With r2SCAN meta-GGA, we obtain for Li₁₄P₂N₆O₃ (P3̄) (remark: doubtful) an effective mass of electrons of 0.69 m_0. With DFT (PBEsol), we obtain for Sc₂TaMn₂ (Cmmm) (remark: without LO-TO splitting) an ω_max(Γ) of 256 cm^-1. With PET-MAD-S 1.6+D3(BJ) (machine-learned potential), we obtain for SbS₂ (C2/m) an average volume per atom of 24 Å³ per atom. With r2SCAN meta-GGA, we obtain for Cs₃AuGe₄ (Pmmn) (-1% axial strain in the [010] direction) an average volume per atom of 37 Å³ per atom. Experiment gives unstrained Cs3AuGe4 (Pmmn) a volume of 35.69 Å³/atom (diffraction). With DFT (PBEsol), we obtain for Cd4SSe2Te (I-42m) a theoretical energy gap of 0.6 eV. With r2SCAN meta-GGA, we obtain for Mn3TeO8 (P2) an average volume per atom of 10 Å³ per atom. With r2SCAN meta-GGA, we obtain for Ti₆IrCu (I4/mmm) a density of states N(E) averaged over approximately E_F ± 0.2 eV of 0.915 states/eV per atom. With mBEEF, we obtain for Hf₂FeCo₆ (C2/m) (+3% equibiaxial strain in (010)) a total magnetic moment per atom of 1.1 μB per atom. Calculations on ZrPtSi₃ (P2/m) with r2SCAN meta-GGA yield a theoretical energy gap of 0.0 eV. With rVV10, we obtain for C11H7N (P21) (+0.75% biaxial strain in the (001) plane) (remark: doubtful: the cell isn't fully relaxed) a m_h* (harmonic average over directions) of 2.884 m_0, a total energy per atom referenced to zero strain of 0.114 meV atom⁻¹ and a ⟨σ_∥⟩ (tension positive) of 0.137 GPa. With DFT (PBEsol), we obtain for PbSn₂S₃ (P3̄m1) (-0.75% axial strain in the [11̄00] direction) an average volume per atom of 24 Å³ per atom. With rev-vdW-DF2, we obtain for tin(IV) selenide (SnSe₂) (R3̄m) an enthalpy of formation of -0.3 eV/atom. Experimentally, SnSe2 (P-3m1) has a formation enthalpy of -124.7 kJ/mol (298 K). With r2SCAN+SOC, we obtain for FeAl (Pm-3m) (-1% uniaxial strain along [110]) a total magnetic moment per atom of 0.4 μB per atom. With r2SCAN meta-GGA, we obtain for MnFe₂Ni₈ (C2/m) a total magnetic moment per atom of 1.3 μB per atom. With DFT-LDA, we obtain for Hf₂Rh₆C (Fm3̄m) a density of states N(E) averaged over approximately E_F ± 0.2 eV of 0.652 states/eV per atom. With HISS+SOC, we obtain for Ca₂IrNi₃P₄ (P4̄m2) (P = 8 GPa) a theoretical energy gap of 0.0 eV. Calculations on AuInGeSe₂S₂ (C2) (-1.6% axial strain in the [100] direction) with mTASK yield an effective mass of electrons of 0.22 m_0. Calculations on Ru₄Au₅ (I4/mmm) with GAM yield an average volume per atom of 16 Å³ per atom. With r2SCAN meta-GGA, we obtain for Cs₂Li₂RhO₄ (Immm) (+2% equibiaxial strain in (001)) a theoretical energy gap of 0.4 eV. Calculations on silver difluoride (AgF₂) (Cmce) with rVV10 yield a bulk modulus B of 52 GPa. Calculations on HfS2 (P-3m1) (on the lattice of PtS2) with LAK yield a theoretical minimum direct band gap of 1.620 eV. Calculations on La₄Ru₄AlGa (C2) with r2SCAN meta-GGA yield a cell parameter a of 10.16 Å, a lattice parameter b of 5.932 Å, a c-axis lattice parameter of 7.880 Å, a volumetric mass density of 7.917 g/cm3, a mean NN distance of 2.593 Å and a β (conventional cell) of 111.0 degrees. With HSE06 hybrid DFT, we obtain for rock-salt YAs (Fm-3m) (on the lattice of NpAs) a theoretical energy gap of 0.0 eV. Calculations on AgF2H (R-3m) (+2% biaxial strain in the (0001) plane, other dimensions held) with DFT (PBEsol) yield a total energy per atom referenced to zero strain of 1.727 meV atom⁻¹ and a ⟨σ_∥⟩ (tension positive) of 1.598 GPa.